DFT results

We ran r²SCAN on Zr2N2Po (I4/mmm) and found that its calculated E_gap is 0.00 eV.

When Cs₄GeO₄ (C2/c, No. 15) is calculated with HSE06, the calculated E_gap is 4.08 eV.

We ran HSE06 on ScIrTe (F4̄3m, No. 216) and found that its calculated E_gap is 0.12 eV.

When In₂Se₃ (R3m, No. 160) is calculated with HSE06, the calculated E_gap is 1.22 eV. Experimentally, it has a band gap of 1.25 eV (alpha (3R), rhombohedral layered, 300 K, scanning tunnelling spectroscopy).

When MgSc4Al6O16 (Cm) is calculated with HSE06, the calculated E_gap is 6.07 eV.

When Ni₈RuPt₇ (P4/mmm, No. 123) is calculated with r²SCAN, the calculated E_gap is 0.00 eV.

When TlAcW₂O₈ (I4̄, No. 82) is calculated with HSE06, the calculated E_gap is 4.47 eV.

We ran r²SCAN on Hf₂Ni₂AlSb (I4̄2d, No. 122) and found that its calculated E_gap is 0.64 eV.